Q: What does r2SCAN give for SnLi2Se3 (space group #9)?
A: The cell volume per atom is 26 Å³/atom.
Experiment gives SnLi2Se3 (Cc) a volume of 25.08 Å³/atom (173 K, diffraction).

Task: estimate the r2SCAN result for Ti5Si2N3 (space group #166).
Answer: cell volume per atom 12 Å³/atom